Fe7C3 (Pnma): theory against experiment

### Volume
| source | value | notes |
|---|---|---|
| expt. | 9.31 Å³/atom | diffraction |
| r2SCAN | 9.12 Å³/atom | calculated |
| OFR2 | 8.91 Å³/atom | calculated |
| LAK | 9.65 Å³/atom | calculated |
| LDA | 8.32 Å³/atom | calculated |
| PBEsol | 8.68 Å³/atom | calculated |
| HSE06+D3 | 9.62 Å³/atom | calculated |
| revPBE | 9.23 Å³/atom | calculated |
| MS2 | 8.94 Å³/atom | calculated |
| BEEF-vdW | 9.2 Å³/atom | calculated |
| PBE | 9.06 Å³/atom | calculated |
| r2SCANh | 9.27 Å³/atom | calculated |
| optB88-vdW | 9.05 Å³/atom | calculated |
| rev-vdW-DF2 | 8.91 Å³/atom | calculated |
| vdW-DF3-opt2 | 8.87 Å³/atom | calculated |